DFT results

tetragonal Ir$_2$Cu (I4/mmm) was studied in MACE-MPA-0 (machine-learned potential), where its bulk modulus equals 245 GPa. Within LDA+U, rhombohedral cobalt orthotellurate (R3) (remark: not the ground state) is found to have a net moment of 0.90 μB/atom. orthorhombic strontium zirconium oxide (Cmcm) (-0.75% equibiaxial strain in (001)) was studied in CHGNet 0.3.0 (machine-learned potential), where its volume equals 14.3 Å³/atom. As measured, unstrained SrZrO3 (Pnma) has a volume of 13.79 Å³/atom (diffraction). tetragonal Ca$_2$ScNbO$_6$ (P4/mmm) was studied in PBE, where its lowest optical phonon at the zone centre (negative if imaginary) equals -187.9 cm⁻¹.